Crystal & Symmetry & System & experimental value & Method & Remark & Calculated band gap [eV] \\
\hline
GeZrO4 & R-3m & - & - & r2SCANh & - & 2.78 \\
thortveitite-type Mn2V2O7 & - & +3% uniaxial strain along [100] & unstrained Mn2V2O7 (beta, monoclinic thortveitite-like, C2/m): band gap = 1.75 eV (powder, UV-vis diffuse reflectance) & DFT (r2SCAN) & doubtful & 0.69 \\
monoclinic HfZr2O6 & #5 & -3% uniaxial strain along [001], other dimensions held & - & HSE06@PBE & - & 6.10 \\
trigonal ScGaAlN3 & #156 & - & - & GW (G0W0 from PBE) & - & 2.46 \\
Sn2GePb & P3m1 & - & - & PBE+SOC & - & 0.00 \\
tetragonal ScNbO4 & #115 & - & ScNbO4 (monoclinic wolframite-type, P2/c): band gap = 4.8 eV (powder, UV-vis diffuse reflectance) & hybrid DFT (HSE06) & - & 3.24 \\
cubic perovskite SrZrO3 & - & - & - & DFT (LDA) & - & 3.29 \\
rhombohedral ordered MgSn0.5Ge0.5O3 & #146 & +1% biaxial strain in the (0001) plane & - & HSE06@PBE & - & 4.43 \\
rhombohedral LuYAl2O6 & #155 & - & - & HSE06@PBE & - & 7.32 \\
GaAl3As4 & R3m & - & Ga0.25Al0.75As (alloy, F-43m): band gap = 2.0 eV (300 K, indirect, Schottky barrier photoresponse) & HSE03 & - & 1.74 \\
YSc4InN6 & Amm2 & +2.4% biaxial strain in the (001) plane, other dimensions held & - & DFT (r2SCAN) & - & 1.47 \\
orthorhombic GdFePt & #74 & +2.4% biaxial strain in the (001) plane, other dimensions held & - & DFT-PBE & - & 0.00 \\
monoclinic ordered Ge0.375Si0.625 & #6 & - & - & GFN1-xTB (tight binding) & - & 0.15 \\
Sn2GeSe6 & - & two-dimensional structure & - & DFT (LDA) & - & 0.39 \\
trigonal ordered MoS1.5Se0.5 & #156 & +1% uniaxial strain along [1-100], other dimensions held & MoS1.5Se0.5 (alloy, P63/mmc): optical gap = 1.79 eV (1 layer, photoluminescence) & HSE06@PBE & - & 1.16 \\
hexagonal ordered AlSe0.5S0.5 & #187 & - & - & HSE06@PBE & - & 1.94 \\
orthorhombic KLi2F3 & #71 & at 4.5 GPa & - & WC & - & 7.13 \\
orthorhombic AuCuSn2 & #58 & +2% uniaxial strain along [001] & - & DFT-PBE & - & 0.00 \\
tetragonal ordered AlP0.2As0.8 & #119 & - & - & hybrid DFT (HSE06) & - & 2.12 \\
monoclinic PbGe3 & #8 & - & - & DFT (r2SCAN) & - & 0.00 \\
orthorhombic AuScH4 & #65 & - & - & PBE+D3(BJ) & - & 0.00 \\
orthorhombic ordered Sn0.25Si0.75O2 & #65 & - & - & HSEsol & - & 5.26 \\
MgCdZn2O4 & Amm2 & - & - & PBE0@PBE & - & 2.97 \\
rhombohedral ordered GaP0.2As0.8 & #160 & on the lattice of In5PAs4 & unstrained GaP0.2As0.8 (alloy, F-43m): band gap = 1.65 eV (300 K, direct, electroreflectance) & DFT-PBE & - & 0.00 \\
hexagonal WVS2Se2 & #187 & +1% uniaxial strain along [1-100] & - & PBE+D3(BJ) & - & 0.00 \\
PtMo2ReS8 & P3m1 & - & - & PBE+D3(BJ) & - & 0.00 \\
WMoS4 & - & sheet, -0.75% uniaxial strain in its plane, at right angles to a shortest lattice vector & - & DFT (LDA) & - & 1.69 \\
trigonal ordered MgCl1.5Br0.5 & #156 & - & - & PBE+D3 & - & 4.61 \\
rhombohedral K4AsF & #166 & on the lattice of Rb4AsF & - & DFT-PBEsol & - & 0.00 \\
SnSe & - & sheet, +1.2% biaxial strain in its plane & - & HSE06@PBE & - & 1.44 \\
Sn2Te3S & Cm & -1.5% biaxial strain in the (010) plane & - & r2SCAN+D3(BJ) & - & 0.00 \\
trigonal BeCl2 & #164 & -0.8% uniaxial strain along [1-100] & - & GW (G0W0 from PBE) & - & 7.98 \\